DFT results

PET-MAD-S 1.6 (machine-learned potential) run on orthorhombic Ta3Ge4Si2 (C222), +1% uniaxial deformation along [001] finished: strain-induced change in total energy = 1.525 meV/atom, uniaxial stress σ (positive in tension) = 3.186 GPa
DFT (LDA) run on GeIn2Te4, 2D slab finished: computed bandgap = 0.0 eV
PBEsol+U run on trigonal SrCeO3 (P3m1), (0001) plane strained biaxially by -2% finished: strain-induced change in total energy = 9.855 meV/atom, average of the two in-plane principal stresses (tension taken as positive) = -5.379 GPa
PET-OMat-S (machine-learned potential) run on cubic TaRu2Ag (Fm-3m) finished: formation energy from the elements = 0.1 eV atom⁻¹
DFT-PBEsol run on trigonal Ga5Al5C6N2 (P3m1), +1.8% shear deformation between [11-20] and [1-100] finished: strain-induced change in total energy = 1.300 meV/atom, stress in shear = 1.966 GPa
PBE0@PBE run on double perovskite Cs2NaLaCl6 finished: computed lowest direct bandgap = 7.276 eV
DFT-PBE run on tetragonal Mg2TiMnO6 (P4/mmm) (remark: not the ground state; doubtful) finished: electronic density of states near the Fermi level (within about 0.2 eV) = 0.061 states/eV per atom, spin polarization P close to the Fermi level = 36.81 %
SevenNet-0 (machine-learned potential) run on orthorhombic Sc2GaAl2P5 (Imm2) finished: bulk modulus = 73 GPa
DFT-PBE run on trigonal WVSSe3 (P3m1), constrained to the WMoSSe3 lattice finished: electronic density of states near the Fermi level (within about 0.2 eV) = 0.172 states/eV per atom, spin polarization P close to the Fermi level = -23.53 %, maximum atom-resolved spin moment = 1.199 μB
DFT-r2SCAN run on cubic Rb2PtI6 (Fm-3m), (001) plane strained biaxially by -3% finished: ρ_calc = 5.252 g/cm³, mean nearest-neighbor separation = 2.959 Å, d_min(Rb–first shell) = 3.908 Å, maximum first-shell Rb–neighbour separation r_max = 4.023 Å, out-of-plane strain ε⊥ for the (001) orientation = 2.943 %
MS2 run on cubic K2ScBO4 (F-43m) finished: average electron effective mass = 0.47 m₀
PBE+D2 run on rock-salt NaCl finished: formation energy from the elements = -2.0 eV atom⁻¹; vs measured: formation enthalpy = -411.3 kJ/mol (cubic, 298 K)
PBE+D3(BJ) run on trigonal ordered MoS1.25Se0.75 (P3m1) finished: cell parameter a = 3.195 Å, unit-cell parameter c = 24.66 Å, ρ_calc = 5.948 g/cm³, mean nearest-neighbor separation = 2.443 Å, d_min(Mo–first shell) = 2.401 Å, maximum first-shell Mo–neighbour separation r_max = 2.519 Å
DFT-PBEsol run on orthorhombic Pb2ZrSnO6 (Pmm2) (remark: doubtful) finished: hole effective mass (harmonic mean over directions) = 1.031 m₀
SCAN run on YCu (Pm-3m), at 4 GPa finished: electronic density of states near the Fermi level (within about 0.2 eV) = 0.526 states/eV per atom, mean magnitude of the group velocity on the Fermi surface = 6.541 10⁵ m/s
DFT-PBEsol run on cubic Ti (Fm-3m) finished: atomic volume = 17 Å3/atom; vs measured: Ti (P63/mmc): volume = 17.66 Å³/atom (diffraction)
PET-OMAD-S (machine-learned potential) run on Au4NCl (I-4m2) finished: atomic volume = 18 Å3/atom
DFT (LDA) run on cubic CsPbF3 (Pm-3m) finished: computed bandgap = 2.7 eV
PET-OMat-S (machine-learned potential) run on monoclinic Fe3CoB4 (Pm) finished: atomic volume = 8 Å3/atom
DFT-r2SCAN run on monoclinic La4Y2O9 (C2/m), (001) plane strained biaxially by -1.5% finished: hole effective mass (harmonic mean over directions) = 1.752 m₀, strain-induced change in total energy = 5.810 meV/atom, average of the two in-plane principal stresses (tension taken as positive) = -3.871 GPa
DFT-PBE run on cubic BaPtBi (P213) finished: bulk modulus = 44 GPa
DFT-PBEsol run on trigonal AlNb4VN6 (P3m1) finished: ρ_calc = 7.508 g/cm³, mean nearest-neighbor separation = 2.113 Å, cell parameter a = 2.980 Å, unit-cell parameter c = 15.35 Å, average of the 6 shortest interatomic distances from the Al site = 2.052 Å
SCAN run on AuAg2In (Fm-3m), at 6 GPa finished: computed bandgap = 0.0 eV
SevenNet-0 (machine-learned potential) run on tetragonal Pb2TiHfO6 (P4/mmm) finished: G_Hill = 82.16 GPa, Young's modulus (Voigt–Reuss–Hill average) = 212.4 GPa, single-crystal elastic constant C11 = 276.9 GPa, single-crystal elastic constant C12 = 124.8 GPa, single-crystal elastic constant C13 = 107.7 GPa, single-crystal elastic constant C33 = 302.2 GPa
DFT-r2SCAN run on orthorhombic BeCoCrO4 (Pnma) finished: net magnetic moment μ = 0.4 μB/atom
DFT-r2SCAN run on orthorhombic PbSi3C2Ge2 (Cmm2), -1% uniaxial deformation along [001] finished: electronic density of states near the Fermi level (within about 0.2 eV) = 0.254 states/eV per atom, strain-induced change in total energy = 0.616 meV/atom, uniaxial stress σ (positive in tension) = -1.243 GPa
DFT (LDA) run on trigonal SiH (P-3m1), (0001) plane strained biaxially by -1% finished: frequency of the lowest Γ-point optical mode (negative values denote imaginary frequencies) = 386.6 cm^-1
PBE+D3(BJ) run on Ga3AlS6 (Cm) finished: average electron effective mass = 0.18 m₀
DFT-PBEsol run on monoclinic Ag3Cu5O4 (Cm), (001) plane strained biaxially by +1.5% finished: atomic volume = 14 Å3/atom
HSE06@PBE run on monoclinic Pb3Zn2S3Se2 (Cm) finished: computed lowest direct bandgap = 1.938 eV
rev-vdW-DF2 run on orthorhombic WPtSe4 (Pmn21), constrained to the WSnSe4 lattice finished: mean nearest-neighbor separation = 2.566 Å, average of the 6 shortest interatomic distances from the Pt site = 2.589 Å
DFT-PBEsol run on CdMnSSe (Cm), -1.5% biaxial strain in the (001) plane, other dimensions held finished: maximum atom-resolved spin moment = 4.056 μB, strain-induced change in total energy = 4.708 meV/atom, average of the two in-plane principal stresses (tension taken as positive) = -2.017 GPa